{"formula": "monoclinic CoNiSi4", "sg": "C2/m", "xc": "GGA-PBEsol", "a-axis length [Å]": 12.51, "lattice parameter b [Å]": 3.768, "lattice constant c [Å]": 6.536, "crystallographic density Dx [g/cm³]": 5.038, "mean NN distance [Å]": 2.292, "angle β between the conventional lattice vectors a and c [deg]": 100.1}
{"formula": "rhombohedral AgAl", "sg": "R-3m", "xc": "GGA-PBE", "a-axis length [Å]": 2.962, "lattice constant c [Å]": 13.39}
{"formula": "monoclinic ZnAl6SnN8", "sg": "Pm", "case": "O_{N} defect (site 4 of 6), 1/16 substitution", "xc": "GGA-PBE", "a-axis length [Å]": 5.180, "lattice parameter b [Å]": 6.355, "lattice constant c [Å]": 5.579, "average bond length at the dopant site (4 nearest neighbors) [Å]": 2.044, "volumetric strain based on volume per atom [%]": 0.655}
{"formula": "PbSnTe2", "case": "(110)-oriented slab, ~10 Å slab cut parallel to the {100} planes of the cubic parent structure", "xc": "GGA-PBEsol", "a-axis length [Å]": 6.356, "lattice parameter b [Å]": 6.359, "mean NN distance [Å]": 3.088, "thickness d from the bottommost to the topmost atom [Å]": 6.343}
{"formula": "cubic Na2CdPb", "sg": "F-43m", "case": "Sn_{Cd} defect, 1/8 substitution", "xc": "r2SCAN meta-GGA", "a-axis length [Å]": 7.405, "average bond length at the dopant site (8 nearest neighbors) [Å]": 3.277, "volumetric strain based on volume per atom [%]": 1.593}
{"formula": "SnGe", "sg": "P63mc", "case": "Sb substituting for Ge, 12.5% Sb", "xc": "GGA-PBE", "a-axis length [Å]": 4.426, "lattice constant c [Å]": 7.286, "average bond length at the dopant site (4 nearest neighbors) [Å]": 2.885, "volumetric strain based on volume per atom [%]": 3.512}
{"formula": "trigonal Co3Ni4Cu3", "sg": "P3m1", "case": "Pd_{Ni} defect (site 3 of 4), x_Pd = 25%", "xc": "GGA-PBEsol", "a-axis length [Å]": 2.518, "lattice constant c [Å]": 20.39, "average bond length at the dopant site (12 nearest neighbors) [Å]": 2.581, "volumetric strain based on volume per atom [%]": 5.042}
{"formula": "trigonal Hf2ZrC3", "sg": "P-3m1", "case": "Ti_{Zr} defect, 1/4 substitution", "xc": "GGA-PBE", "a-axis length [Å]": 3.282, "lattice constant c [Å]": 8.040, "average bond length at the dopant site (6 nearest neighbors) [Å]": 2.287, "volumetric strain based on volume per atom [%]": -1.715}
{"formula": "trigonal InGa3Al2N6", "sg": "P3m1", "case": "C_{N} defect (site 4 of 6), x_C = 16.7%", "xc": "GGA-PBE", "a-axis length [Å]": 3.225, "lattice constant c [Å]": 16.25, "average bond length at the dopant site (4 nearest neighbors) [Å]": 2.130, "volumetric strain based on volume per atom [%]": 1.220}
{"formula": "tetragonal LaMn2Ge2", "sg": "I4/mmm", "xc": "GGA-PBE", "a-axis length [Å]": 4.056, "lattice constant c [Å]": 11.13, "measured": "a = 4.198, c = 10.985 Å (ThCr2Si2 type, powder, X-ray diffraction)"}
{"formula": "chalcopyrite cadmium silicon arsenide", "sg": "I-42d", "case": "Cu_{Cd} defect, 1/8 substitution", "xc": "r2SCAN meta-GGA", "a-axis length [Å]": 5.890, "lattice constant c [Å]": 10.86, "average bond length at the dopant site (4 nearest neighbors) [Å]": 2.446, "volumetric strain based on volume per atom [%]": -1.891}
{"formula": "LuNi2B2C", "sg": "I4/mmm", "xc": "GGA-PBE", "a-axis length [Å]": 3.471, "lattice constant c [Å]": 10.55, "measured": "a = 3.464, c = 10.631 Å (diffraction)"}